{"formula": "zinc-blende CuCl", "sg": "F-43m", "case": "+2% uniaxial strain along [001], other dimensions held", "xc": "HSE06", "calculated E_gap [eV]": 2.4, "lab value": "unstrained CuCl (F-43m): band gap = 3.4 eV (direct)"}
{"formula": "orthorhombic Mn-Co-Ni compound Mn2CoNi", "sg": "Pmmm", "xc": "PW91", "calculated E_gap [eV]": 0.0}
{"formula": "monoclinic KYHg2Cl8 (potassium yttrium mercury chloride)", "sg": "Cm", "xc": "HSE06@PBE", "calculated E_gap [eV]": 3.3}
{"formula": "tetragonal ordered Cd0.5Zn0.5Se", "sg": "P-4m2", "xc": "PBE", "calculated E_gap [eV]": 0.7, "lab value": "Cd0.5Zn0.5Se (alloy, F-43m): band gap = 2.1 eV (experimental value quoted from Adachi's 2009 compilation)"}
{"formula": "PbAl2ZrO6", "sg": "R32", "xc": "PBE0@PBE", "calculated E_gap [eV]": 4.4}
{"formula": "orthorhombic NbCr2Si6 (niobium chromium silicide)", "sg": "C222", "xc": "AM05", "calculated E_gap [eV]": 0.0}
{"formula": "trigonal Zn2Hg2S3Se", "sg": "P3m1", "xc": "r2SCAN", "calculated E_gap [eV]": 0.3}
{"formula": "orthorhombic TiNbTa2Si8 (titanium niobium tantalum silicide)", "sg": "C222", "case": "-3.6% (010) biaxial strain", "xc": "PBEsol", "calculated E_gap [eV]": 0.0}
{"formula": "trigonal ordered Ga0.5Al0.5N", "sg": "P3m1", "xc": "HSE06@PBE", "calculated E_gap [eV]": 3.9}
{"formula": "Nb2TiVO8", "sg": "Cm", "case": "+0.75% uniaxial strain along [001]", "xc": "LDA", "calculated E_gap [eV]": 0.0}
{"formula": "tetragonal gadolinium cuprate (Gd2CuO4)", "sg": "I4/mmm", "case": "-1.5% uniaxial deformation along [110]", "xc": "PBEsol", "calculated E_gap [eV]": 0.0, "lab value": "unstrained Gd2CuO4 (I4/mmm): band gap = 1.41 eV (powder, diffuse reflectance)"}
{"formula": "PbCdSSe", "sg": "P-6m2", "xc": "PBE", "calculated E_gap [eV]": 0.0}
{"formula": "cubic barium zirconate", "xc": "HSE06@PBE", "calculated E_gap [eV]": 5.0, "lab value": "band gap = 5.0 eV (perovskite, powder, optical spectroscopy)"}
{"formula": "triclinic TlCsAs2F12", "sg": "P-1", "xc": "PBEsol", "calculated E_gap [eV]": 4.0}
{"formula": "tetragonal lead titanate", "case": "+2.4% (001) biaxial strain", "xc": "GW (G₀W₀@LDA)", "calculated E_gap [eV]": 3.1}
{"formula": "tetragonal thorium diantimonide (ThSb2)", "sg": "P4/nmm", "case": "+1.5% (110) biaxial strain", "xc": "PBEsol", "calculated E_gap [eV]": 0.0}
{"formula": "K3Cu3As2", "sg": "R-3m", "case": "-3% biaxial strain in the (0001) plane", "xc": "GLLB-SC", "calculated E_gap [eV]": 2.8}
{"formula": "tetragonal indium niobate (InNbO4)", "sg": "P-4m2", "xc": "GW (G₀W₀@PBE)", "calculated E_gap [eV]": 3.0}
{"formula": "C", "sg": "Fd-3m", "case": "-0.75% biaxial strain in the (111) plane", "xc": "PBE", "calculated E_gap [eV]": 4.1, "lab value": "unstrained C (diamond, Fd-3m): band gap = 5.5 eV (300 K)"}
{"formula": "trigonal In2AlSb3 (indium aluminum antimonide)", "sg": "P3m1", "xc": "HSE06", "calculated E_gap [eV]": 0.5}
{"formula": "monoclinic ordered Si2.5Ge0.5N4", "sg": "Pm", "xc": "HSE06@PBE", "calculated E_gap [eV]": 5.5}
{"formula": "rhombohedral La-Au-Ag-Pb compound La2Au4AgPb", "sg": "R-3m", "case": "-1% (10-10) biaxial strain", "xc": "PBE", "calculated E_gap [eV]": 0.0}
{"formula": "t-hafnium oxide", "xc": "r2SCAN", "calculated E_gap [eV]": 5.3, "lab value": "HfO2 (phase not stated): band gap = 5.8 eV (approximate)"}
{"formula": "α-tungsten trioxide", "sg": "P4/nmm", "case": "+1% uniaxial deformation along [110]", "xc": "HSE06@PBE", "calculated E_gap [eV]": 2.2, "lab value": "unstrained WO3 (P21/c): band gap = 2.6 eV (bulk)"}
{"formula": "trigonal Cs4RhCuC4 (cesium rhodium copper carbide)", "sg": "P-3m1", "xc": "HSE03", "calculated E_gap [eV]": 1.4}
{"formula": "tetragonal potassium tetrafluorogallate (KGaF4)", "sg": "I-4m2", "xc": "B3LYP", "calculated E_gap [eV]": 7.8}
{"formula": "trigonal Zn2PCl", "sg": "P3m1", "case": "-0.75% (0001) biaxial strain", "xc": "HSE06", "calculated E_gap [eV]": 0.4}
{"formula": "zinc blende boron phosphide", "xc": "PBE", "calculated E_gap [eV]": 1.3, "lab value": "band gap = 2.0 eV (300 K)"}
{"formula": "trigonal Pt-Cu-Sn compound PtCuSn2", "sg": "P-3m1", "case": "(0001) in-plane biaxial strain of +2%, no out-of-plane cell relaxation", "xc": "LDA", "calculated E_gap [eV]": 0.0}
{"formula": "Ta2O5", "sg": "Pmmn", "case": "+3% uniaxial strain along [001]", "xc": "PBEsol", "calculated E_gap [eV]": 2.5, "lab value": "unstrained Ta2O5 (phase not stated): band gap = 4.2 eV (300 K)"}
{"formula": "hexagonal WMo2N3 (tungsten molybdenum nitride)", "sg": "P6_3/mmc", "case": "at 2.5 GPa", "xc": "PBEsol", "calculated E_gap [eV]": 0.0}
{"formula": "monoclinic CoIrGeSi", "sg": "P2_1", "case": "-1.5% (001) biaxial strain", "xc": "PBE", "calculated E_gap [eV]": 0.0}